Within HSEsol, Lu (P63/mmc) is found to have a net spin moment of 0.62 μ_B/atom.
Within B3LYP, CsGdZnTe₃ (Cmcm) is found to have a Gd spin magnetic moment m_s of 7.03 μ_B.
Within BLYP, double perovskite Ca₂AlNbO₆ is found to have an ε_∞ of 4.51.
As measured, Sc3In (P63/mmc) has a volume of 23.13 Å³/atom (diffraction). Within DFT (r2SCAN), hexagonal Sc3In (P63/mmc) is found to have an average volume per atom of 23.1 Å3/atom.